Simulation summary

According to DFT (LDA), 3R-TaS$_2$ (R3m) has a cell volume per atom of 17.8 A^3/atom. Experiment gives TaS2 (Fmm2) a volume of 35.06 Å³/atom (diffraction). According to DFT (PBEsol), Nb$_2$Fe (I4/mmm) has a magnetic moment per atom of 0.24 Bohr magnetons per atom. According to PET-MAD-S 1.6 (machine-learned potential), InGaBiAs (Pmm2) (superlattice period 1 + 1) has a B$_0$ of 47 GPa. According to r2SCAN+rVV10, Cr3Sn (Pm-3n) has a density of states N(E) averaged over approximately E$_F$ ± 0.4 eV of 0.895 states/eV per atom. According to MACE-MPA-0 (machine-learned potential), ordered ZrTe$_{0.5}$Se$_{0.5}$ (Pmc2$_1$) has a cell volume per atom of 22.8 A^3/atom. At the MACE-MPA-0 (machine-learned potential) level, BaEuZn$_4$Si$_3$Ge (Cm) (superlattice period 2 + 2) shows a cell volume per atom of 20.2 A^3/atom. According to DFT (PBEsol), rock-salt MnSe (remark: not the ground state) has a calculated band gap of 0.00 eV. Experiment gives it a band gap of 2.5 eV (NaCl type). According to PET-MAD-S 1.6 (machine-learned potential), ScSe (P6$_3$/mmc) has a cell volume per atom of 20.3 A^3/atom. Measurements on ScSe (Fm-3m) find a volume of 20.09 Å³/atom (diffraction). At the MS0 level, BiNbO$_4$ (Cmc2$_1$) shows a directional harmonic mean hole mass ⟨1/m$_h$*⟩⁻¹ of 1.463 m_e and a median energy of optical excitations of 5.973 eV. At the hybrid DFT (HSE06) level, ZrTe (P$\bar{6}$m2) shows a calculated band gap of 0.00 eV. At the DFT (r2SCAN) level, RuSn2 (I4/mcm) shows a ΔH$_f$ of -0.09 eV/atom. At the hybrid DFT (HSE06) level, ordered YSn$_{0.5}$Ge$_{0.5}$ (Amm2) (superlattice period 3 + 3) shows a ΔH$_f$ of -0.92 eV/atom.